{"compound": "aluminium arsenate (AlAsO₄)", "space_group": "#82", "system": "+2% biaxial strain parallel to (001)", "experiment": "unstrained AlAsO4 (P3121): volume = 13.63 Å³/atom (293 K, diffraction)", "method": "r2SCAN", "volume [Å³ per atom]": 16.8}
{"compound": "Na₂LiAg₃C₆", "space_group": "#155", "method": "r2SCAN", "mean electron mass [electron masses]": 0.41}
{"compound": "body-centered cubic tantalum metal", "system": "-0.5% biaxial strain parallel to (111)", "method": "PET-OMAD-S (machine-learned potential)", "energy relative to the unstrained cell [meV/atom]": 0.285, "mean in-plane stress, positive in tension [GPa]": -0.602}
{"compound": "Cd₂Ga₂O₅", "space_group": "#160", "system": "constrained to the Cd₂In₂O₅ lattice", "method": "MACE-MPA-0 (machine-learned potential)", "remark": "without LO-TO splitting", "top optical phonon [cm⁻¹]": 483}
{"compound": "ScAlN2", "space_group": "P4/mmm", "system": "+1.2% biaxial strain in the (001) plane", "method": "PBEsol", "energy relative to the unstrained cell [meV/atom]": 3.804, "mean in-plane stress, positive in tension [GPa]": 5.152}
{"compound": "V3Re5", "space_group": "P4/mmm", "method": "PBEsol", "volume [Å³ per atom]": 13.8}
{"compound": "CaBe₂As₂", "space_group": "#164", "method": "evGW0@r2SCAN", "theoretical band gap [eV]": 1.64}
{"compound": "CaClI", "space_group": "#12", "system": "uniaxially strained by -3% along [001]", "method": "HSE06+D3", "theoretical band gap [eV]": 5.37}
{"compound": "InBAl6N8", "space_group": "P3m1", "method": "PBEsol", "lowest optical phonon at the zone centre (negative if imaginary) [cm⁻¹]": 61.71}
{"compound": "Cu₃PTe₄", "space_group": "#215", "method": "PET-OMat-S (machine-learned potential)", "remark": "without LO-TO splitting", "top optical phonon [cm⁻¹]": 244}
{"compound": "LaOsGe₃", "space_group": "#107", "method": "BEEF-vdW", "volume [Å³ per atom]": 20.6}
{"compound": "ordered HgS₀.₈Se₀.₂", "space_group": "#160", "method": "PBEsol", "remark": "without LO-TO splitting", "top optical phonon [cm⁻¹]": 279}